First-principles data

B1 CsF
functional: r2SCAN meta-GGA
volume: 27.2 Å³/atom
measured: volume = 27.11 Å³/atom (diffraction)

VMoGeSi3 (#38)
functional: r2SCAN meta-GGA
volume: 13.4 Å³/atom